Q: What does HISS give for Ca5MgLa4 in P2/m?
A: The V/N is 40.6 Å³ per atom.

Q: What does LDA give for trigonal GaCu$_{2}$ScO$_{4}$ in P$\bar{3}$m1?
A: The V/N is 11.5 Å³ per atom.

Q: What does SevenNet-l3i5 (machine-learned potential) give for rhombohedral Nb$_{2}$LaCaO$_{6}$ in R32?
A: The V/N is 13.2 Å³ per atom.

Task: estimate the PET-OMat-S (machine-learned potential) result for Ba2NiGe in Cm.
Answer: V/N 36.3 Å³ per atom

Q: What does rev-vdW-DF2 give for trigonal ordered Zr$_{0.5}$Ti$_{0.5}$S$_{2}$ in P$\bar{3}$m1?
A: The V/N is 20.7 Å³ per atom.

Q: What does r2SCAN give for Ni3C in R-3c?
A: The V/N is 9.6 Å³ per atom.

Task: estimate the PET-OMat-S (machine-learned potential) result for AgCa2Br5 in C2/c.
Answer: V/N 28.8 Å³ per atom

Task: estimate the PBEsol result for rhombohedral In$_{2}$Zn$_{3}$O$_{6}$ in R3m.
Answer: V/N 12.7 Å³ per atom

Task: estimate the PBEsol result for orthorhombic Hf$_{2}$N$_{2}$Se in Immm.
Answer: V/N 17.1 Å³ per atom

Q: What does PBEsol give for orthorhombic VNa$_{2}$I$_{3}$F in Immm?
A: The V/N is 27.4 Å³ per atom.

Task: estimate the r²SCAN+D4 result for Al5P2As3 in I-4m2 (at 1.5 GPa).
Answer: V/N 21.3 Å³ per atom

Q: What does r2SCAN give for Cd3Sn in Pm-3m?
A: The V/N is 23.4 Å³ per atom.

Task: estimate the r²SCAN0+SOC result for Al1 Ga1 In4 P2 Sb4 in P1, no. 1.
Answer: V/N 29.1 Å³ per atom

Task: estimate the r2SCAN result for Al4GaN3O3 in Pmm2.
Answer: V/N 11.5 Å³ per atom

Task: estimate the r²SCAN+D3(BJ)-ATM+SOC result for orthorhombic GaAl$_{2}$In$_{2}$N$_{4}$As in Imm2.
Answer: V/N 14.2 Å³ per atom

Task: estimate the PET-OMAD-S (machine-learned potential) result for orthorhombic AlAg in Cmcm.
Answer: V/N 16.4 Å³ per atom
In experiments on AlAg (R-3m), the volume is 17.18 Å³/atom (diffraction).

Q: What does LDA give for AlIn3NP2As in Pm?
A: The V/N is 21.1 Å³ per atom.

Task: estimate the HISS+SOC result for hexagonal AuLiBa$_{2}$As$_{2}$ in P$\bar{6}$m2 (+1% biaxial strain parallel to (10$\bar{1}$0)).
Answer: V/N 27.4 Å³ per atom

Task: estimate the rev-vdW-DF2 result for Pb3CdSnTe5 in R3m.
Answer: V/N 33.9 Å³ per atom

Q: What does MACE-MPA-0 (machine-learned potential) give for tetragonal AgZr$_{2}$Sc$_{2}$ in I4/mmm?
A: The V/N is 22.2 Å³ per atom.

Q: What does r²SCAN+SOC give for In3AlSbAs3 in Pm?
A: The V/N is 28.5 Å³ per atom.

Q: What does PET-OMat-S (machine-learned potential) give for trigonal In$_{3}$Rh$_{2}$ in P$\bar{3}$m1?
A: The V/N is 19.7 Å³ per atom.

Q: What does r2SCAN give for orthorhombic Cu$_{3}$La$_{2}$Si in Pmm2?
A: The V/N is 21.2 Å³ per atom.

Task: estimate the r²SCAN+rVV10 result for monoclinic Cd$_{5}$MgS$_{6}$ in Cm (-1.2% biaxial strain parallel to (010)).
Answer: V/N 24.3 Å³ per atom